crystal	symmetry	system	observed	method	remark	result
hexagonal TlCoCl3	P6_3/mmc	under biaxial strain of -2.4% in the (10-10) plane	-	DFT (r2SCAN)	doubtful: the cells may be in different spin or electronic states, so their differences needn't come from the stated change; without LO-TO splitting	highest phonon wavenumber at q = 0 (without LO–TO splitting) 295 cm^-1
tetragonal V2Al	I4/mmm	-	-	OFR2	-	volume 13.9 Å^3/atom
cubic Sr6ZrSe8	Fm-3m	-	-	DFT (r2SCAN)	without LO-TO splitting	highest phonon wavenumber at q = 0 (without LO–TO splitting) 190 cm^-1
tetragonal TaW3	P4/mmm	-	-	HISS	without LO-TO splitting	highest phonon wavenumber at q = 0 (without LO–TO splitting) 230 cm^-1
monoclinic Zr2NiSi	P2_1/m	-	-	DFT-PBEsol	-	calculated E_gap 0.00 eV
InP	-	[110]–[001] shear strain: +2.4%	-	r²SCAN+SOC	-	strain energy per atom 2.125 meV atom⁻¹; τ 1.102 GPa
cubic Ba2ZrTiO6	Fm-3m	-1.5% strain applied along the [111] axis	-	MACE-MPA-0 (machine-learned potential)	-	strain energy per atom 2.338 meV atom⁻¹; uniaxial stress (+ tensile, − compressive) -3.533 GPa
CsCl-type KH	-	-	KH (Fm-3m): volume = 23.15 Å³/atom (diffraction)	PBE0	-	volume 19.5 Å^3/atom